Simulation summary

| Formula | Space group | Case | Method | Remark | Result | experimental value |
|---|---|---|---|---|---|---|
| SrOsO3 | C2/m | (001) surface, 8.2 Å film | MACE-MPA-0 (machine-learned potential) | - | surface energy per unit area 1.10 J/m2 | - |
| wurtzite-stannite MgCu2SiSe4 | - | - | DFT (r2SCAN) | - | lattice constant a 7.956 Å; b 6.782 Å; unit-cell edge length c 6.514 Å | a = 7.953, b = 6.797, c = 6.507 Å (single crystal, 293 K, single-crystal X-ray diffraction, on the paper's own axes) |
| monoclinic Sr4Pt2Cu6PbAs7 | No. 8 | two widely spaced dopants | MACE-MPA-0 (machine-learned potential) | doubtful: the cells may differ in a second way, such as a distortion that only some of them made, so their differences needn't come from the stated change | defect pairing energy (negative when pairing is favourable) -0.050 eV | - |
| Ta2Mo | C2/m | (100) surface, 12.0 Å film | hybrid DFT (HSE06) | - | E_vac − EF 3.92 eV | - |
| tetragonal Mg4AgIn5 | No. 123 | - | PET-MAD-S 1.6 (machine-learned potential) | - | bulk modulus 48 GPa | - |
| orthorhombic FeCo3Pd3 | No. 44 | (100) face, slab thickness = 5.3 Å | hybrid DFT (HSE06) | doubtful: it includes the strain energy of another functional's geometry | surface energy per unit area 1.70 J/m2 | - |
| NiCu4Al2 | R3m | - | r²SCAN+rVV10 | - | electronic DOS in a window of about ±0.2 eV centered on the Fermi energy 0.371 states/eV per atom | - |
| monoclinic PdAuBi4 | No. 14 | (010) face, slab thickness = 13.6 Å | DFT-PBEsol | - | electronic DOS in a window of about ±0.2 eV centered on the Fermi energy 0.458 states/eV per atom | - |
| monoclinic ordered Mg0.4Cd0.6S0.2Te0.8 | No. 8 | (010) face, slab thickness = 6.7 Å | DFT-PBEsol | - | CBM depth below vacuum 3.63 eV | - |
| tetragonal ordered PbSe0.5Te0.5 | No. 141 | (100) face, slab thickness = 6.3 Å | BLYP | doubtful: it includes the strain energy of another functional's geometry | surface energy per unit area 0.02 J/m2 | - |
| tetragonal YCu4Zn2 | No. 139 | (100) face, slab thickness = 6.4 Å | r²SCAN+SOC | doubtful: it includes the strain energy of another functional's geometry | surface energy per unit area 1.54 J/m2 | - |
| cubic copper(I) tetracyanoborate | No. 215 | As replacing B, substitution level 1/4 | B1WC | - | calculated largest energy gap near the Fermi level 3.861 eV; calculated HOMO-LUMO gap 3.861 eV | - |
| trigonal ordered InP0.25As0.25Sb0.5 | No. 156 | (11-20) face, slab thickness = 11.0 Å | HISS+SOC | - | calculated VBM–CBM gap 1.32 eV | - |
| La5Cu4Zn | P4/mmm | (101) surface, 3.5 Å film | DFT-PBEsol | - | surface energy per unit area 1.16 J/m2 | - |
| Zr3ZnIn2 | P4/mmm | - | HSE12s | - | electronic DOS in a window of about ±0.4 eV centered on the Fermi energy 0.554 states/eV per atom | - |
| monoclinic ordered Ge0.25Si0.75 | No. 6 | As replacing Ge (next to 4 Si), substitution level 1/8 | DFT-PBEsol | - | calculated HOMO-LUMO gap 0.000 eV | - |
| monoclinic ordered Hf0.5Ti0.5VSe4 | No. 12 | atomically thin sheet, thickness 1 layer | vdW-DF-cx | - | net magnetic moment μ 0.19 μB per atom | - |
| monoclinic Rb2ThPbS4 | No. 10 | Sr replacing Pb, substitution level 1/4 | r²SCAN+rVV10+SOC | - | calculated largest energy gap near the Fermi level 2.201 eV; calculated HOMO-LUMO gap 2.201 eV | - |
| tetragonal KMnSb | No. 129 | (100) face, slab thickness = 11.4 Å | DFT (r2SCAN) | not the ground state | E_vac − EF 2.85 eV | - |
| TaNb6 | I4/mmm | - | SevenNet-0 (machine-learned potential) | - | arithmetic mean of the Voigt and Reuss shear moduli 5.99 GPa; E_VRH 17.76 GPa; elastic stiffness c11 214.0 GPa; elastic stiffness c12 160.7 GPa; elastic stiffness c13 160.6 GPa; elastic stiffness c33 214.9 GPa | - |
| monoclinic AuCuF6 | No. 14 | - | PET-MAD-S 1.6 (machine-learned potential) | - | average volume per atom 13.9 Å^3/atom | - |
| hexagonal MgMn5Se6 | No. 189 | - | PBEsol+DMFT | - | largest screened d-shell local moment in the paramagnetic phase 4.821 Bohr magnetons; max. d-shell μ_inst 4.839 Bohr magnetons | - |
| cubic BaSnO3 | Pm-3m | Sc substituting for Ba, 25% Sc | DFT (r2SCAN) | - | lattice constant a 4.121 Å; relative change in volume per atom -0.768 % | - |
| monoclinic ordered Hf0.5Ti1.5NbC3 | No. 12 | Si replacing C (site 2 of 2), substitution level 1/18 | DFT (r2SCAN) | - | electronic DOS in a window of about ±0.4 eV centered on the Fermi energy 0.276 states/eV per atom | - |
| Ba2BiTaO6 | R-3 | Ir substituting for Ta, 1 in 4 | DFT-PBEsol | - | ΔE_sub 8.33 eV | - |
| Ag5Ga4 | I4/mmm | (110) surface, 21.0 Å film | WC | doubtful: it includes the strain energy of another functional's geometry | surface energy per unit area 0.68 J/m2 | - |
| monoclinic Y3Se2S2 | No. 12 | - | MACE-MPA-0 (machine-learned potential) | - | bulk modulus 48 GPa | - |
| rhombohedral Pd3Te8 | No. 148 | neutral Te antisite on the Pd site, 33-atom supercell | HSE12s | - | electronic DOS in a window of about ±0.4 eV centered on the Fermi energy 0.449 states/eV per atom | - |
| Ti5Se4 | I4/m | Li substituting for Ti (12-fold site), 10% Li | DFT (LDA) | - | electronic DOS in a window of about ±0.4 eV centered on the Fermi energy 0.752 states/eV per atom | - |
| laurionite-type BaHOI | - | - | r²SCAN+D3(BJ)-ATM+SOC | - | calculated largest energy gap near the Fermi level 4.506 eV; calculated HOMO-LUMO gap 4.506 eV | - |
| titanite-type CaGe2O5 | C2/c | Pt substituting for Ca, 1 in 4 | DFT (LDA) | - | calculated largest energy gap near the Fermi level 0.731 eV; calculated HOMO-LUMO gap 0.731 eV | - |
| hexagonal Ca3RhGa3Ge2 | No. 189 | neutral vacancy on the Ge sublattice, 27-atom supercell | hybrid DFT (HSE06) | - | electronic DOS in a window of about ±0.4 eV centered on the Fermi energy 0.393 states/eV per atom | - |